{"formula": "anti-La2O3-type Mg3Sb2", "case": "ε_biax = -0.75% in the (0001) plane", "xc": "r2SCAN", "atomic volume [Å3/atom]": 25.9, "expt.": "unstrained Mg3Sb2 (P-3m1): volume = 26.18 Å³/atom (diffraction)"}
{"formula": "vacancy-ordered double perovskite Cs2SnCl6", "xc": "AM05", "atomic volume [Å3/atom]": 33.9, "expt.": "volume = 30.78 Å³/atom (diffraction)"}
{"formula": "MgEu2Ru2", "sg": "P4/mbm", "xc": "PBE+U", "atomic volume [Å3/atom]": 24.1}
{"formula": "TaVS5", "sg": "I4mm", "xc": "PBE", "atomic volume [Å3/atom]": 32.0}
{"formula": "AgBiO2", "sg": "P4mm", "case": "at 4.5 GPa", "xc": "PBE", "atomic volume [Å3/atom]": 15.1}
{"formula": "PdNi2", "sg": "P63/mmc", "xc": "EAM (force field)", "atomic volume [Å3/atom]": 12.9}
{"formula": "SiGe", "sg": "P63/mmc", "xc": "GFN1-xTB (tight binding)", "atomic volume [Å3/atom]": 18.6}
{"formula": "MoV3O8", "sg": "C2/m", "xc": "MACE-MPA-0 (machine-learned potential)", "atomic volume [Å3/atom]": 10.8}
{"formula": "HfV4N5", "sg": "I4/mmm", "case": "at 3 GPa", "xc": "PET-OMat-S (machine-learned potential)", "atomic volume [Å3/atom]": 9.4}
{"formula": "Al2Ga2NP3", "sg": "R3m", "case": "at 6 GPa", "xc": "PBEsol", "atomic volume [Å3/atom]": 17.1}
{"formula": "Ni2PtPd", "sg": "C2/m", "xc": "PBEsol", "atomic volume [Å3/atom]": 12.8}
{"formula": "chalcopyrite AgAlS2", "xc": "SevenNet-0 (machine-learned potential)", "atomic volume [Å3/atom]": 21.8, "expt.": "volume = 20.80 Å³/atom (diffraction)"}
{"formula": "InGaAlP3", "sg": "C222", "xc": "MACE-MPA-0+D3(BJ) (machine-learned potential)", "atomic volume [Å3/atom]": 22.0}
{"formula": "K6ZnS4", "sg": "P63mc", "xc": "PET-OMat-S (machine-learned potential)", "atomic volume [Å3/atom]": 29.7}
{"formula": "cubic GaN", "case": "ε_biax = +1.5% in the (001) plane", "xc": "r2SCAN+D4", "atomic volume [Å3/atom]": 11.4, "expt.": "unstrained GaN (P63mc): volume = 11.52 Å³/atom (diffraction)"}
{"formula": "Fe4N", "sg": "Pm-3m", "case": "+1% uniaxial strain along [001]", "xc": "PBEsol", "remark": "doubtful", "atomic volume [Å3/atom]": 10.2, "expt.": "unstrained Fe4N (P-43m): volume = 10.89 Å³/atom (diffraction)"}
{"formula": "RuLiGa2", "sg": "Fm-3m", "xc": "PBEsol", "atomic volume [Å3/atom]": 13.4, "expt.": "volume = 14.03 Å³/atom (diffraction)"}
{"formula": "Ti2GaAl", "sg": "P4/mmm", "case": "+1.5% biaxial strain in the (001) plane", "xc": "PBE", "atomic volume [Å3/atom]": 16.3}
{"formula": "Al2PAs", "sg": "R3m", "case": "at 0.5 GPa", "xc": "PBE", "atomic volume [Å3/atom]": 22.0}
{"formula": "CsNbO3", "sg": "P4mm", "xc": "MACE-MPA-0 (machine-learned potential)", "atomic volume [Å3/atom]": 19.3, "expt.": "CsNbO3 (P21/c): volume = 18.67 Å³/atom (diffraction)"}
{"formula": "Ba2TiSnO6", "sg": "P4/mmm", "case": "ε_biax = +2% in the (110) plane", "xc": "rigid-ion Morse (force field)", "atomic volume [Å3/atom]": 13.7}
{"formula": "CsMgCl3", "sg": "R-3m", "xc": "LDA", "atomic volume [Å3/atom]": 25.7}
{"formula": "YInN2", "sg": "P4/nmm", "case": "ε_biax = +1.5% in the (001) plane", "xc": "PBEsol", "atomic volume [Å3/atom]": 13.7}
{"formula": "AgPO2", "sg": "P4mm", "xc": "PBE+D3(BJ)", "atomic volume [Å3/atom]": 12.2}
{"formula": "PbSnSe2", "sg": "P4/mmm", "xc": "TPSS", "atomic volume [Å3/atom]": 28.7}
{"formula": "Cd2SSe", "sg": "P3m1", "case": "at 2 GPa", "xc": "Stillinger-Weber (force field)", "atomic volume [Å3/atom]": 25.4}
{"formula": "MgCu2SnTe4", "sg": "I-4", "case": "uniaxially strained by -1.5% along [001]", "xc": "MACE-MPA-0+D3(BJ) (machine-learned potential)", "atomic volume [Å3/atom]": 29.3}
{"formula": "IrRh", "sg": "P4/mmm", "case": "ε_biax = -1.5% in the (001) plane", "xc": "vdW-DF-cx", "atomic volume [Å3/atom]": 13.6}
{"formula": "B1 MgTe", "xc": "PBEsol", "atomic volume [Å3/atom]": 25.8, "expt.": "MgTe (P63mc): volume = 33.00 Å³/atom (diffraction)"}
{"formula": "CdHgZn6S8", "sg": "P3m1", "xc": "PET-OMAD-S (machine-learned potential)", "atomic volume [Å3/atom]": 20.6}
{"formula": "Cd7S2Se5", "sg": "Immm", "case": "Immm ordering, 43% unlike pairs", "xc": "RPBE", "atomic volume [Å3/atom]": 23.8}
{"formula": "Al2Cu", "sg": "I4/mcm", "case": "at 9 GPa", "xc": "EAM (force field)", "atomic volume [Å3/atom]": 13.9, "expt.": "Al2Cu (I4/mcm) at ambient pressure: volume = 14.96 Å³/atom (diffraction)"}